Benchmark for C14H6AgN7O3 (Cm)

Volume: expt.: 12.34 Å³/atom (160 K, diffraction) | calculated: r2SCAN+rVV10 11.72 Å³/atom